First-principles data

In₂S₃ (indium sulfide) in R3̄m was studied in optB88-vdW, where its theoretical electronic band gap equals 0.4 eV. In the lab, In2S3 (β, I41/amd) shows a band gap of 2.0 eV.

Within PBEsol, Nb₃WNi₄Si₄ (niobium tungsten nickel silicide) in Pm (under biaxial strain of -2.4% in the (001) plane) is found to have a mean density of states in a window of roughly ±0.4 eV centred on E_F of 0.580 states/eV per atom, a strain-induced change in total energy of 19.16 meV per atom and an average in-plane stress (tensile positive) of -9.757 GPa.

ordered Hf₀.₅Zr₀.₅O₂ in Pc (under biaxial strain of +1.5% in the (100) plane) was studied in vdW-DF, where its theoretical minimum direct band gap equals 3.866 eV.

Within PBEsol, Sr₂ZrTiO₆ (strontium zirconium titanium oxide) in I4/m (ε_[001] = -0.5%, uniaxial) is found to have a total (electronic + ionic) dielectric constant of 84.

Within PBE, ordered MnS₀.₅Te₀.₅ in P2₁/m (uniaxially strained by -2.4% along [001], zero transverse strain) is found to have an average distance from each atom to its closest neighbor of 2.611 Å, a minimum first-shell distance around Mn of 2.543 Å and a distance from Mn to its farthest first-shell neighbor of 2.865 Å.

Within PBEsol, CuPt-ordered In₀.₅Ga₀.₅Sb (under biaxial strain of +1% in the (0001) plane) is found to have a cell length a of 4.513 Å, a cell length c of 21.80 Å, a crystallographic density D_x of 5.547 g/cc, an average distance from each atom to its closest neighbor of 2.704 Å, a minimum first-shell distance around Sb of 2.650 Å and a distance from Sb to its farthest first-shell neighbor of 2.821 Å.

Within PBE+U, HfTiC₂O₈ in I4̄m2 (P = 1.5 GPa) is found to have a theoretical minimum direct band gap of 2.872 eV.

Ni₂RuCuAl₂ intermetallic in P4̄m2 (P = 20 GPa) was studied in PBEsol, where its relative volume change equals -10.64 %.

Within PET-OMat-S (machine-learned potential), HfZr₂N₃ (hafnium zirconium nitride) in P6₃/mmc is found to have a lowest Γ-point phonon frequency excluding acoustic modes (imaginary reported as negative) of 62.47 cm^-1.

La2Ni3Zn3Si3 in P-62m was studied in PBE, where its atomic volume equals 17 Å3/atom.

Within PET-OMat-S (machine-learned potential), CeMg intermetallic in Pm3̄m (uniaxially strained by +2.4% along [001], zero transverse strain) (remark: without LO-TO splitting) is found to have a maximum zone-center phonon frequency (no LO-TO splitting) of 210 cm^-1.

B2 CsCl (under biaxial strain of +0.75% in the (111) plane) was studied in GW (G0W0 from PBE), where its theoretical electronic band gap equals 7.9 eV. In experiments on unstrained CsCl (Pm-3m), the band gap is 8.0 eV.

NaInO2 in R-3m (+2% uniaxial strain along [11-20], other dimensions held) was studied in PBEsol, where its electron effective mass m* equals 0.26 m0.

ordered Ge₀.₂₅Si₀.₇₅ in R3m (under biaxial strain of +2% in the (0001) plane) was studied in PBEsol (remark: without LO-TO splitting), where its maximum zone-center phonon frequency (no LO-TO splitting) equals 474 cm^-1. When Ge0.25Si0.75 (diamond-type random alloy, Fd-3m) is measured, the highest zone-centre phonon is 502 cm⁻¹ (film, 300 K, Raman scattering).

Hf₂GeO₆ in Immm was studied in r2SCAN, where its atomic volume equals 10 Å3/atom.

NaCsGeF₆ in F4̄3m was studied in PBE, where its ΔE_f equals -2.7 eV atom⁻¹.

SbNbS₄ in I4̄ was studied in PBE+D3(BJ), where its ΔE_f equals -0.5 eV atom⁻¹.

Within vdW-DF-C09, ordered W₀.₅Mo₀.₅Se₂ in P3m1 is found to have an atomic volume of 20 Å3/atom.

TiPtRu₂Si₄ (titanium platinum ruthenium silicide) in Pm (P = 10 GPa) was studied in LDA, where its atomic volume equals 13 Å3/atom.

Within r2SCAN, KNaVF5 in Cmcm is found to have a net magnetic moment μ of 0.2 μB per atom.

Pb5SSe2Te2 in Imm2 was studied in TPSS, where its theoretical minimum direct band gap equals 0.312 eV.

Within r2SCAN, BaFe₂P₂O₈ in P1̄ is found to have a maximum local spin moment of 3.647 Bohr magnetons. Experiment gives BaFe2P2O8 (R-3) an ordered moment of 5 μB (for Fe, powder neutron diffraction).

Within PBE, BaPbZr₂O₆ (barium lead zirconium oxide) in P4/mmm is found to have an atomic volume of 15 Å3/atom.

A sheet of InCl (on the lattice of InBr) was studied in PBE, where its electron affinity equals 2.6 eV.

Within PBE, YP (yttrium phosphide) in Fm3̄m is found to have a mean density of states in a window of roughly ±0.2 eV centred on E_F of 0.105 states/eV per atom.

Within PBEsol, YIn₂GaN₄ (yttrium indium gallium nitride) in I4/mmm is found to have a ΔE_f of -0.4 eV atom⁻¹.

Within PBEsol, LaCuOSe in P4/nmm (under biaxial strain of -1.6% in the (001) plane) is found to have a lowest Γ-point phonon frequency excluding acoustic modes (imaginary reported as negative) of 66.49 cm^-1, a direction-averaged optical dielectric constant of 8.355 and a mean long-wavelength refractive index of 2.890.

Within PBE, TaNbVN3 in P3m1 is found to have a mean density of states in a window of roughly ±0.4 eV centred on E_F of 0.146 states/eV per atom.

Within PBEsol, Sc₂InGaN₄ (scandium indium gallium nitride) in Pmmm is found to have a lowest Γ-point phonon frequency excluding acoustic modes (imaginary reported as negative) of -50.62 cm^-1.

Within PET-OMat-S (machine-learned potential), YMnSi (yttrium manganese silicide) in P4/nmm is found to have a lowest Γ-point phonon frequency excluding acoustic modes (imaginary reported as negative) of 129.1 cm^-1.

ordered Hf₀.₂₅Zr₀.₇₅Se₂ in P3̄m1 (under biaxial strain of +0.5% in the (0001) plane) was studied in HSEsol, where its theoretical electronic band gap equals 0.6 eV.

ordered HgS₀.₂₅Se₀.₇₅ in Pm was studied in Stillinger-Weber (force field), where its atomic volume equals 27 Å3/atom.